DFT results

With GGA-PBEsol, we obtain for AuAg4Zn4 (No. 139) a DOS near EF (about ±0.2 eV) of 0.280 states/eV per atom.

Calculations on Ag2CoIrTe4 (No. 10) with HSE (remark: doubtful: it includes the strain energy of another functional's geometry) yield an AgIrTe2–AgCoTe2 mixing energy (R-3m endmembers as reference) of 6.830 meV atom⁻¹.

With HSEsol+SOC, we obtain for the (100) surface of La2Rh2Au (P4/mbm) (3.7 Å film) a calculated energy band gap of 0.00 eV.

With HSE, we obtain for a W-on-Nb substitution (W_Nb) in L10 NbIr (4.17% W) a DOS near EF (about ±0.4 eV) of 0.430 states/eV per atom.

With r²SCAN, we obtain for LaAu7Zn5 (No. 5) a DOS near EF (about ±0.4 eV) of 0.347 states/eV per atom.

Calculations on ordered AlSb0.75P0.25 (No. 215) with GGA-PBEsol yield a bulk modulus of 60 GPa.

With HSE, we obtain for a (10-10) film of CaMgAu2 (about 9 Å thick (on the ordered crystal's own axes), with Zn for the outermost Au) a DOS near EF (about ±0.2 eV) of 0.488 states/eV per atom.

Calculations on Cu3Ag3O2 (No. 1) with r2SCAN+D4 yield a DOS near EF (about ±0.4 eV) of 0.259 states/eV per atom.

Calculations on HfTi3Cr2Si4 (No. 38) with SevenNet-0 (machine-learned potential) yield a Debye temperature ΘD from the average sound velocity of 422.5 K.

Calculations on a Sb-on-Se substitution (Sb_Se) in a sheet of CdPSe2S (1 in 12) with GGA-PBEsol yield a workfunction of 5.30 eV.

Experimentally, undoped SrCuSF (P4/nmm) has a band gap of 3.1 eV. With HSE, we obtain for a Br-on-F substitution (Br_F) in SrCuSF (No. 129) (1 in 8) a calculated maximum bandgap in the neighbourhood of the Fermi energy of 2.797 eV and a calculated energy gap between occupied and unoccupied states of 2.797 eV.

With GGA-PBEsol, we obtain for Pd substituting for Ag (10-fold site) in SrAuAg2 (R3m) (1 in 16) a DOS near EF (about ±0.4 eV) of 0.348 states/eV per atom.